Simulation summary

Crystal	Symmetry	System	Theory	Remark	ω_max(Γ) [1/cm]	expt.
In4Al2PSb5	P3m1	-	DFT (PBEsol)	without LO-TO splitting	321	-
HfPt2Cu	P4/mmm	-	DFT (PBEsol)	without LO-TO splitting	179	-
AlZn3	R-3m	+3% biaxial strain in the (0001) plane	HSE06 hybrid DFT	doubtful: differences from other cells or methods may come from unequal k-meshes, smearings or other settings; without LO-TO splitting	276	-
CuSiSO2	Pmc2_1	under an applied pressure of 4 GPa	r2SCAN+D3(BJ)	without LO-TO splitting	979	-
Ca2GeSiN4	I-4	-	r2SCAN meta-GGA	without LO-TO splitting	855	-
MgHgZn2Te4	R3m	-	r2SCAN meta-GGA	without LO-TO splitting	272	-
3R-WS2	-	under +3.6% shear between [11-20] and [1-100]	rVV10	without LO-TO splitting	412	unstrained WS2 (P63/mmc): highest zone-centre phonon 438.3 cm⁻¹ (powder, 300 K, infrared reflectance)
LaYTa2O8	C2	-	DFT (PBEsol)	without LO-TO splitting	796	-
LiBS2	I-42d	-	vdW-DF2	without LO-TO splitting	620	-
SiO2	P6322	-	HSE06 hybrid DFT	without LO-TO splitting	1271	SiO2 (P42/mnm): highest zone-centre phonon 966.2 cm⁻¹ (Raman)
SnGe7Si4	P1	(001) plane strained biaxially by +1.6%	MACE-MPA-0 (machine-learned potential)	without LO-TO splitting	384	-
KLiZnTe2	I-4m2	-	DFT (PBEsol)	without LO-TO splitting	344	-
Si4CGe3	P3m1	-	DFT (PBEsol)	without LO-TO splitting	701	-
RbLi2F3	Immm	-	HSE06 hybrid DFT	without LO-TO splitting	457	-
HgGa4P4Te	R3m	-3.6% (0001) biaxial strain, out-of-plane dimension fixed	r2SCAN meta-GGA	without LO-TO splitting	395	-
Ag2CdGeSeTe3	Cm	-1% uniaxial strain along [100]	MACE-MPA-0 (machine-learned potential)	without LO-TO splitting	202	-